DFT results

When orthorhombic InGaSTe (space group Pmn2_1) (+3% uniaxial strain along [100], other dimensions held) is calculated with HSE06@PBE, the calculated direct band gap is 1.394 eV.
We ran r2SCAN+D3(BJ) on W2SSe2Te (space group Cm) and found that its calculated direct band gap is 1.361 eV.
We ran PBE on orthorhombic MgZnO2 (space group Pmn2_1) (-2% biaxial strain in the (001) plane) and found that its calculated direct band gap is 1.888 eV. In experiments on MgZnO2 (alloy, P63mc), the band gap is 4.5 eV (film).
We ran HSE06@PBE on Pb2GaNbO6 (space group P4/mmm) and found that its calculated direct band gap is 2.830 eV.
We ran RPBE on tetragonal CdIn2Se4 (cadmium indium selenide) (space group I-42m) and found that its calculated direct band gap is 0.881 eV. Experiment gives CdIn2Se4 (α, P-42m) a smallest direct gap of 1.73 eV (absorption edge).
We ran PBEsol on hexagonal K5AgS3 (space group P-62m) and found that its calculated direct band gap is 1.219 eV.
When trigonal GaInN2 (space group P3m1) (at 0.5 GPa) is calculated with B3LYP, the calculated direct band gap is 1.532 eV. In the lab, In0.5Ga0.5N (alloy, wurtzite, P63mc) shows a band gap of 1.75 eV (film, 295 K, optical absorption).
When rhombohedral Mg2ZrHfS6 (space group R3) is calculated with HSE06, the calculated direct band gap is 2.940 eV.
We ran LDA on orthorhombic HfSi3O8 (space group Fmm2) and found that its calculated direct band gap is 4.784 eV.
When CdScInO4 (space group R3m) (-1.5% uniaxial strain along [0001]) is calculated with RPBE, the calculated direct band gap is 1.411 eV.
When tetragonal perovskite barium titanium oxide (+1.5% biaxial strain in the (001) plane, other dimensions held) is calculated with GW (G0W0 from PBEsol), the calculated direct band gap is 3.679 eV. When unstrained BaTiO3 (tetragonal, P4mm) is measured, the smallest direct gap is 3.05 eV (single crystal, 298 K, from k^2 extrapolation, optical absorption edge).
We ran GW (G0W0 from PBE) on monoclinic TiSi2O6 (space group C2) and found that its calculated direct band gap is 7.349 eV.
When orthorhombic Hg2Cd2SeSTe2 (space group Pmm2) is calculated with HSE06+D3(BJ), the calculated direct band gap is 0.654 eV.
When trigonal CdZnSSe (space group P3m1) (at 4 GPa) is calculated with PBE0, the calculated direct band gap is 2.494 eV. Measurements on Cd0.5Zn0.5S0.5Se0.5 (wurtzite, P63mc) find a band gap of 2.43 eV (film, 300 K, optical transmission).
When tetragonal HfZr3O8 (space group P-4m2) (-3% uniaxial strain along [001]) is calculated with r2SCANh, the calculated direct band gap is 5.351 eV.
We ran LDA on tetragonal In2PAs (space group I-42d) (+0.5% uniaxial strain along [001]) (remark: doubtful: the gap is so narrow that the bands may be crossed or inverted) and found that its calculated direct band gap is 0.028 eV.
We ran LDA on monoclinic TiSnSi2O8 (space group C2) (remark: doubtful: the cells may differ in a second way, such as a distortion that only some of them made, so their differences needn't come from the stated change) and found that its calculated direct band gap is 3.563 eV.
When tetragonal HfTiZr2O8 (space group I-42m) (+2.25% biaxial strain in the (001) plane, other dimensions held) is calculated with B3LYP, the calculated direct band gap is 5.357 eV.
When hexagonal BP (boron phosphide) (space group P-6m2) is calculated with r2SCAN+rVV10, the calculated direct band gap is 0.970 eV. As measured, BP (F-43m) has a smallest direct gap of 4.25 eV (film, photo- and electroreflectance).
When Sr2ScS3F (space group I4mm) (at 4.5 GPa) is calculated with HSE06, the calculated direct band gap is 2.787 eV.
When hexagonal NaLiS2 (space group P6_3/mmc) (+0.75% biaxial strain in the (0001) plane) is calculated with HSE06, the calculated direct band gap is 2.074 eV.
When orthorhombic Ta3VO10 (space group Amm2) (+3% shear strain between [001] and [100]) is calculated with r²SCAN, the calculated direct band gap is 2.384 eV.
When cinnabar-type mercuric selenide (on the lattice of HgS) is calculated with PBE+D3(BJ), the calculated direct band gap is 0.665 eV. In experiments on unstrained HgSe (F-43m), the band gap is 0.0 eV (zero-gap material).
We ran HSE06@PBE on GaAlAs2 (space group P3m1) and found that its calculated direct band gap is 1.639 eV.
We ran PBE on tetragonal InAlN2 (space group P4/mmm) and found that its calculated direct band gap is 2.417 eV. In experiments on Al0.5In0.5N (alloy, wurtzite, P63mc), the optical gap is 2.56 eV (film, sputtered on sapphire, degenerate n-type 10^20-10^21 cm-3, Burstein-Moss shifted).
When tetragonal CsRbCl2 (space group P4/mmm) is calculated with PBE, the calculated direct band gap is 5.099 eV.
When rhombohedral GeBiSbTe4 (space group R-3m) (+2% uniaxial strain along [1-100]) is calculated with HSE03, the calculated direct band gap is 0.542 eV. When unstrained GeBiSbTe4 (trigonal, R-3m) is measured, the band gap is 0.2 eV.
We ran SCAN on orthorhombic YTaO4 (yttrium tantalate) (space group Cmmm) and found that its calculated direct band gap is 3.178 eV. Experiment gives YTaO4 (C2/c) a band gap of 5.0 eV (transmittance).
When cubic BaSrTi2O6 (BST50) (space group Fm-3m) (-3% uniaxial strain along [111]) is calculated with PBEsol, the calculated direct band gap is 1.713 eV. In experiments on BaSrTi2O6 (alloy, Pm-3m), the smallest direct gap is 3.96 eV (film, optical transmittance).
When tetragonal InBN2 (space group P-4m2) (+1.5% uniaxial strain along [110], other dimensions held) is calculated with HSE06@PBE, the calculated direct band gap is 1.720 eV.
When cubic perovskite CsHgF3 (-1.2% biaxial strain in the (001) plane) is calculated with HSE06@PBE, the calculated direct band gap is 5.096 eV.
When orthorhombic Al5P4As (space group Imm2) (-1% uniaxial strain along [100]) is calculated with PBEsol, the calculated direct band gap is 1.233 eV.